## GaAl₄B₃N₈ (No. 8), neutral vacancy on the N sublattice (site 5 of 8), cell size N_atoms = 48
HSE results
calculated widest gap near the Fermi level: 2.283 eV
calculated gap between filled and empty levels: 1.389 eV
net spin moment of the cell: 1 μB
largest spin moment on one atom: 0.059 μB

## monoclinic ZnAs₂, Mn replacing Zn (site 1 of 2), site fraction 1/8
HSE results
calculated widest gap near the Fermi level: 0.636 eV
calculated gap between filled and empty levels: 0.636 eV
net spin moment of the cell: 5 μB
largest spin moment on one atom: 4.350 μB
observed: undoped ZnAs2 (P21/c): band gap = 0.9 eV (298 K)

## Ta₂O₅ (No. 65), Mo replacing Ta, with 25% molybdenum
MGGAC results
calculated widest gap near the Fermi level: 1.062 eV
calculated gap between filled and empty levels: 0.171 eV
observed: undoped Ta2O5 (phase not stated): band gap = 3.9 eV

## chalcopyrite-type ZnGeP₂, Rh replacing Ge, site fraction 1/10
HSE results
calculated widest gap near the Fermi level: 0.603 eV
calculated gap between filled and empty levels: 0.190 eV
net spin moment of the cell: 1 μB
largest spin moment on one atom: 0.367 μB
observed: undoped ZnGeP2 (chalcopyrite, I-42d): band gap = 2.2 eV (298 K)

## Ruddlesden-Popper Ba2ZrO4 (I4/mmm), Ag substituting for Zr, 1 in 5
revPBE0 results
calculated widest gap near the Fermi level: 2.769 eV
calculated gap between filled and empty levels: 2.538 eV
net spin moment of the cell: 1 μB
largest spin moment on one atom: 0.382 μB

## Cs₂Na₃LiAs₂ (No. 6)
HISS results
calculated widest gap near the Fermi level: 1.120 eV
calculated gap between filled and empty levels: 1.120 eV

## Tl₂CdGeSe₄ (No. 121), neutral vacancy on the Tl sublattice, cell size N_atoms = 32
HSE results
calculated widest gap near the Fermi level: 1.763 eV
calculated gap between filled and empty levels: 0.000 eV
observed: undoped Tl2CdGeSe4 (I-42m): band gap = 1.52 eV (polycrystal, 300 K, optical absorption)

## K₂ZrF₆ (No. 15)
WC results
calculated widest gap near the Fermi level: 5.772 eV
calculated gap between filled and empty levels: 5.772 eV

## GaAl₇P₇As (No. 8), Ge replacing Al (site 1 of 7), site fraction 1/14
r2SCAN+SOC results
calculated widest gap near the Fermi level: 1.300 eV
calculated gap between filled and empty levels: 0.000 eV

## HfSn₃S₆Se₂ (No. 12), neutral S on the Se site, cell size N_atoms = 24
DD-r2SCANH results
calculated widest gap near the Fermi level: 1.506 eV
calculated gap between filled and empty levels: 1.506 eV

## NaC2O2 (P21/c), neutral C vacancy (site 1 of 2), 40-atom cell
r²SCAN results
calculated widest gap near the Fermi level: 1.916 eV
calculated gap between filled and empty levels: 1.916 eV

## CsPbBr3 (Cmcm), Cl substituting for Br (4-fold site), 1 in 18
GGA-PBEsol results
calculated widest gap near the Fermi level: 2.696 eV
calculated gap between filled and empty levels: 2.696 eV

## InAlBP₃ (No. 31)
r2SCAN+D3(BJ) results
calculated widest gap near the Fermi level: 0.744 eV
calculated gap between filled and empty levels: 0.744 eV

## Pb₅Sn₃SSe₇ (No. 6)
BEEF-vdW results
calculated widest gap near the Fermi level: 0.276 eV
calculated gap between filled and empty levels: 0.276 eV

## SrAl₄O₇ (No. 15), Te replacing Al (site 1 of 2), site fraction 1/8
r²SCAN results
remark: doubtful
calculated widest gap near the Fermi level: 1.421 eV
observed: SrAl4O7 (C2/c): optical gap = 5.11 eV (powder, doped with 15% Dy3+, combustion synthesis, UV absorption)

## MgGaSnN3 (Cc), neutral Sn vacancy, 36-atom cell
LDA results
remark: doubtful
calculated widest gap near the Fermi level: 0.461 eV